{"formula": "TaW3S5Te3", "sg": "P3m1", "case": "-0.75% biaxial strain in the (0001) plane", "xc": "r2SCAN+D3(BJ)", "density of states within about 0.4 eV of the Fermi level [states/eV per atom]": 0.213, "energy relative to the unstrained cell [meV/atom]": 1.815, "mean in-plane stress, positive in tension [GPa]": -1.828}
{"formula": "CsKVF2Br4", "sg": "I-4m2", "case": "constrained to the CsRbVF2Br4 lattice", "xc": "PBEsol", "hole mass (harmonic mean over directions) [m_e]": 3.510, "largest spin moment on one atom [μB]": 0.948}
{"formula": "tungsten molybdenum oxide W3MoO12", "sg": "Pmm2", "xc": "PBEsol", "remark": "doubtful", "electron effective mass [electron masses]": 0.23}
{"formula": "Bi2Te3", "sg": "P-3m1", "case": "+2% biaxial strain in the (0001) plane", "xc": "rev-vdW-DF2", "volume [Å³ per atom]": 37, "observed": "unstrained Bi2Te3 (R-3m): volume 33.95 Å³/atom (diffraction)"}
{"formula": "C10H6Br2AuI4N2", "sg": "P-1", "xc": "rVV10", "remark": "doubtful: the average over energy may be far from the value at the Fermi level itself, and can even change the other way", "density of states within about 0.4 eV of the Fermi level [states/eV per atom]": 0.113}
{"formula": "WHfS2Te2", "sg": "P-3m1", "case": "biaxially strained by -0.5% in the (0001) plane", "xc": "rev-vdW-DF2", "volume [Å³ per atom]": 22}
{"formula": "Pd6Cu intermetallic", "sg": "R-3", "xc": "vdW-DF3-opt1", "volume [Å³ per atom]": 14}
{"formula": "potassium palladium fluoride KPdF3", "sg": "Pm-3m", "xc": "HSE06", "calculated band gap [eV]": 0.0}
{"formula": "Ce2Cu2O2TeS", "sg": "Imma", "xc": "PBEsol", "magnetic moment [μB per atom]": 0.2}
{"formula": "PtNi3Al4 intermetallic", "sg": "Im-3m", "xc": "PBEsol", "Poisson's ratio (Hill average)": 0.341, "longitudinal speed of sound in a polycrystal [km/s]": 5.761, "transverse speed of sound in a polycrystal [km/s]": 2.829, "elastic Debye temperature [K]": 407.7}
{"formula": "indium gallium scandium nitride InGa2Sc3N6", "sg": "Amm2", "xc": "PBEsol", "volume [Å³ per atom]": 13}
{"formula": "Y2IrPd3 intermetallic", "sg": "R-3m", "case": "12 GPa", "xc": "r2SCAN+SOC", "volume [Å³ per atom]": 17}
{"formula": "Ti3V2C3N2", "sg": "I4/mmm", "xc": "MACE-MPA-0 (machine-learned potential)", "remark": "without LO-TO splitting", "highest zone-center phonon [cm⁻¹]": 622}
{"formula": "PdPtNiTe6", "sg": "P312", "xc": "PBEsol+DMFT", "largest lasting moment of a d shell in the paramagnet [μB]": 0.109, "largest instantaneous moment of a d shell [μB]": 1.014, "mass enhancement of the quasiparticles": 1.084}
{"formula": "tetradymite-type Bi2SeTe2", "xc": "RPA@r2SCAN", "formation energy [eV per atom]": -0.3, "observed": "formation enthalpy -112 kJ/mol"}
{"formula": "V3O4Se2", "sg": "P3m1", "xc": "PBEsol+DMFT", "largest lasting moment of a d shell in the paramagnet [μB]": 0.571, "largest instantaneous moment of a d shell [μB]": 1.909, "mass enhancement of the quasiparticles": 1.750}
{"formula": "GeSiC3", "sg": "R3m", "xc": "r2SCAN+rVV10", "volume [Å³ per atom]": 10}
{"formula": "hafnium tin nitride HfSn5N8", "sg": "R-3m", "xc": "WC", "calculated band gap [eV]": 0.7}
{"formula": "Mn2CuCd intermetallic", "sg": "F-43m", "xc": "MVS", "density of states within about 0.2 eV of the Fermi level [states/eV per atom]": 0.520, "mean Fermi velocity [10⁵ m/s]": 4.828, "largest spin moment on one atom [μB]": 3.990}
{"formula": "SnGe2Br6", "sg": "C2/m", "xc": "Hartree-Fock", "calculated band gap [eV]": 8.1}
{"formula": "CH3GeNO", "sg": "Pnma", "xc": "r2SCAN+D3(BJ)", "volume [Å³ per atom]": 13}
{"formula": "C6H8N2O2", "sg": "P2_1/c", "case": "1 GPa", "xc": "HSE06+D3", "volume [Å³ per atom]": 8, "observed": "C6H8N2O2 (P21/c) at ambient pressure: volume 8.64 Å³/atom (173 K, diffraction)"}
{"formula": "thallium copper tin telluride TlCuSnTe3", "sg": "P2_1/m", "xc": "r²SCAN", "density of states within about 0.4 eV of the Fermi level [states/eV per atom]": 0.203}
{"formula": "magnesium copper zinc oxide MgCuZn2O4", "sg": "I-42m", "case": "4 GPa", "xc": "BEEF-vdW", "volume [Å³ per atom]": 12}